Simulation summary

| crystal | symmetry | system | method | remark | result | measured |
|---|---|---|---|---|---|---|
| orthorhombic In4PAsSb2 | Pmm2 | at p = 3 GPa | r²SCANh | - | calculated electronic band gap 0.76 eV | - |
| orthorhombic Cs2PdS2 | Immm | - | PET-OMAD-S (machine-learned potential) | without LO-TO splitting | highest optical phonon frequency at Γ 313 cm⁻¹ | - |
| monoclinic Sb2SSe2 | C2/m | - | rVV10 | - | average volume per atom 27.1 Å3/atom | - |
| tetragonal Cu2ZnHfS4 | I-42m | +0.8% (001) biaxial strain | HSE06 | - | calculated min. direct gap 2.386 eV | - |
| orthorhombic InGa3AsBi3 | Amm2 | +1% equibiaxial strain in (001), other strain components zero | r2SCAN | - | nearest-neighbor distance averaged over all atoms 2.647 Å; min. Ga–1NN distance 2.524 Å; longest Ga–neighbour distance in the first coordination sphere 2.808 Å | - |
| orthorhombic KRbMg2Ag2Te4 | C222 | - | PBEsol+D3(BJ) | - | highest Γ-point phonon frequency of the simulation cell 268.4 cm⁻¹ | - |
| tetragonal Cu4P | I4/m | - | HSE06 | - | formation energy 0.00 eV per atom | - |
| tetragonal AgScSe2 | I-42d | in the AgInSe2 lattice | PBEsol | - | calculated min. direct gap 1.899 eV | - |
| rhombohedral strontium nitride fluoride | R-3m | - | r2SCAN | - | average volume per atom 18.8 Å3/atom | - |
| monoclinic Ca2Ge4As3P | Pm | - | r²SCAN+rVV10 | - | G_H 45.56 GPa; Young's modulus E in the Hill approximation 108.0 GPa; highest Γ-point phonon frequency of the simulation cell 280.8 cm⁻¹; mixing enthalpy with respect to R-3m CaGe2P2 and R-3m CaGe2As2 2.861 meV atom⁻¹; Hill-averaged Poisson ratio 0.185 | - |
| tetragonal BaPt2Sn2 | I4/mmm | - | r²SCAN+rVV10 | - | D(E) averaged from about 0.2 eV below to about 0.2 eV above E_F 0.533 states/eV per atom | - |
| cubic AgCdIrH6 | F-43m | in the NaCdIrH6 lattice | DSH | - | calculated electronic band gap 4.19 eV | - |
| rhombohedral CsKBrI | R3m | uniaxial strain ∥ [0001]: +2%, transverse dimensions constant | HSE06 | - | calculated min. direct gap 4.699 eV | - |
| tetragonal BaCuCrAs2 | I-4m2 | - | HSE06 | - | calculated electronic band gap 0.00 eV | - |
| YCu5 | F-43m | - | r2SCAN | - | intrinsic resistivity at 300 K 34.4 μΩ·cm | - |
| tetragonal In2AlN3 | I-4m2 | +1.5% (001) biaxial strain | evGW0@PBEsol | - | calculated min. direct gap 1.197 eV | - |
| MgHg6Se5Te2 | R3m | - | MACE-MPA-0 (machine-learned potential) | - | elastic stiffness c44 12.23 GPa; Hill-averaged Poisson ratio 0.338; polycrystalline longitudinal elastic wave velocity v_l 2.881 km/s; transverse acoustic velocity v_T in polycrystalline form 1.427 km/s; θ_D from elastic constants 149.4 K | - |
| tetragonal La2CdAl7 | P4mm | - | LDA | doubtful: the average over energy may be far from the value at the Fermi level itself, and can even change the other way | D(E) averaged from about 0.2 eV below to about 0.2 eV above E_F 0.467 states/eV per atom | - |
| V2Pd | P4/nmm | - | r2SCAN | - | D(E) averaged from about 0.2 eV below to about 0.2 eV above E_F 0.871 states/eV per atom | - |
| CaMg2Bi2 | P-3m1 | +1.5% biaxial strain in the (0001) plane | r2SCAN | - | average volume per atom 30.7 Å3/atom | unstrained CaMg2Bi2 (P-3m1): volume = 29.76 Å³/atom (diffraction) |
| CaInO2I | C2/m | - | HSE06 | - | average distance from the I site to the atoms in its nearest-neighbour shell 3.306 Å | - |
| half-Heusler LiCdSb | - | - | HSE06 | doubtful: it includes the strain energy of another functional's geometry | formation energy -0.47 eV per atom | - |
| monoclinic Fr2Li3I5 | C2/m | - | r2SCAN | - | orientationally averaged effective hole mass (harmonic average) 0.989 m₀ | - |
| RbBaCO3F | P-6m2 | - | r²SCAN+D3(BJ) | without LO-TO splitting | highest optical phonon frequency at Γ 1416 cm⁻¹ | - |
| MgCdPt2O6 | R3 | - | PBEsol | - | θ_D from elastic constants 420.4 K | - |
| monoclinic HfZrS3Se | Pm | [001] axis strained uniaxially by +1% | HSE06+D3 | - | longest S–neighbour distance in the first coordination sphere 2.568 Å; average transverse strain -0.187 % | - |
| Mo4SiC2P | P-6m2 | - | HISS+SOC | - | calculated electronic band gap 0.00 eV | - |
| cubic NbOsBi | F-43m | - | HSE12 | - | frequency of the lowest Γ-point optical mode (negative values denote imaginary frequencies) 169.6 cm⁻¹ | - |
| V4MoAl | P4/mmm | - | OFR2 | - | formation energy -0.13 eV per atom | - |
| triclinic KSnAlF6 | P1 | - | PBEsol | - | volumetric mass density 3.753 g/cc; nearest-neighbor distance averaged over all atoms 1.955 Å; length of lattice vector b 5.465 Å; cell length c 5.511 Å; mean distance between the potassium site and the 9 closest atoms 2.843 Å | - |
| tetragonal HfZr2Pd | P4/mmm | - | r2SCAN | - | phonon-limited basal-plane resistivity at 300 K 42.55 μΩ·cm; phonon-induced electrical resistivity in the c direction at 300 K 50.02 μΩ·cm; electron-phonon coupling constant λ 0.612; electronic MFP λ_e (T = 300 K) 3.255 nm | - |
| tetragonal K2TlTaSe4 | I-42m | -1.2% (001) biaxial strain | PBEsol | - | energy relative to the unstrained structure 1.174 meV atom⁻¹; average in-plane normal stress (+ tensile, − compressive) -0.524 GPa | - |